{"formula": "BAlNSb", "sg": "Pmm2", "xc": "PET-MAD-S 1.6 (machine-learned potential)", "frequency of the lowest Γ-point optical mode (negative values denote imaginary frequencies) [cm-1]": 120.5}
{"formula": "GeSi₃C₃Sn", "sg": "P3m1, no. 156", "xc": "optB86b-vdW", "remark": "doubtful: it includes the strain energy of another functional's geometry", "ΔH_f [eV per atom]": 0.0}
{"formula": "Pt₂Co₃Fe₃", "sg": "Pmmm, no. 47", "case": "+2.25% [100] uniaxial strain, lateral dimensions fixed", "xc": "LDA", "calculated band-gap energy [eV]": 0.0}
{"formula": "BiSbTe₃", "case": "2D form", "xc": "r²SCAN", "lattice parameter along the a axis [Å]": 4.345, "lattice constant b [Å]": 7.545, "avg. NN distance r_NN [Å]": 3.018, "separation of the outermost nuclei along the surface normal [Å]": 7.480}
{"formula": "tetragonal Ruddlesden–Popper Ni₃La₄O₁₀", "case": "uniaxial [001] strain of +1.5%", "xc": "PBEsol", "lattice parameter along the a axis [Å]": 3.782, "unit-cell parameter c [Å]": 27.85, "ρ [g/cm³]": 7.435, "avg. NN distance r_NN [Å]": 2.072, "shortest center-to-vertex distance in the O coordination polyhedron [Å]": 1.891, "distance from O to its farthest first-shell neighbor [Å]": 2.125, "experiment": "unstrained Ni3La4O10 (Fmmm): density = 7.16 g/cm³ (powder, 298 K, from literature cell parameters, X-ray density); unstrained Ni3La4O10 (I4/mmm): a = 3.843, c = 27.942 Å (single crystal, 301.15 K, single-crystal X-ray diffraction)"}
{"formula": "YTiO₃", "sg": "P3m1, no. 156", "xc": "LDA", "DOS within ~0.2 eV of E_F [states/eV per atom]": 0.547, "spin polarisation of the electronic states near the Fermi level [%]": 63.72, "largest on-site spin moment [μ_B]": 0.488, "experiment": "YTiO3 (Pnma): ordered moment = 0.77 μB (powder, for Ti, low temperature, neutron diffraction)"}
{"formula": "Nb2VN3", "sg": "P-6m2", "case": "+2.4% biaxial strain in the (0001) plane", "xc": "r²SCAN", "out-of-plane strain ε_⊥ for the (0001) orientation [%]": -0.731}
{"formula": "MnSi", "sg": "P2₁3, no. 198", "case": "with the lattice vectors of MnGe", "xc": "PBEsol", "spin polarisation of the electronic states near the Fermi level [%]": -34.87, "largest on-site spin moment [μ_B]": 1.120, "experiment": "unstrained MnSi (B20, P213): ordered moment = 0.4 μB (for Mn, approximate, helical ordered state)"}
{"formula": "CuPt-ordered InGaP2", "sg": "R3m", "case": "-3.6% biaxial strain in the (10-10) plane, other dimensions held", "xc": "PBE", "avg. NN distance r_NN [Å]": 2.371, "shortest center-to-vertex distance in the Ga coordination polyhedron [Å]": 2.315, "distance from Ga to its farthest first-shell neighbor [Å]": 2.417}
{"formula": "MoN", "sg": "P63/mmc", "case": "+1.6% biaxial strain in the (0001) plane", "xc": "r²SCAN", "DOS within ~0.2 eV of E_F [states/eV per atom]": 0.380, "energy difference ΔE with respect to the unstrained lattice [meV/atom]": 11.11, "mean in-plane stress (negative in compression) [GPa]": 10.81}
{"formula": "GaIn3PSb2As", "sg": "Pm", "xc": "HSE06", "calculated band-gap energy [eV]": 0.5}
{"formula": "KLaRu2O6", "sg": "P4/mmm", "case": "-3% biaxial strain in the (100) plane", "xc": "PBE", "DOS within ~0.2 eV of E_F [states/eV per atom]": 0.549, "largest on-site spin moment [μ_B]": 0.001}
{"formula": "Ni₃CoRb₄F₁₂", "sg": "R3̄m, no. 166", "xc": "PBE+U", "lattice parameter along the a axis [Å]": 5.976, "unit-cell parameter c [Å]": 29.52}
{"formula": "dyscrasite (Ag₃Sb)", "sg": "Pmm2, no. 25", "xc": "r²SCAN", "DOS within ~0.2 eV of E_F [states/eV per atom]": 0.283, "mean magnitude of the group velocity on the Fermi surface [10⁵ m/s]": 9.391}
{"formula": "SiGe", "sg": "Pmma", "case": "+3% biaxial strain in the (010) plane", "xc": "Tersoff (force field)", "volume per atom [Å^3/atom]": 22}
{"formula": "Ga₄AgAu", "sg": "Pmn2₁, no. 31", "xc": "revTPSS", "remark": "doubtful: it includes the strain energy of another functional's geometry", "ΔH_f [eV per atom]": -0.1}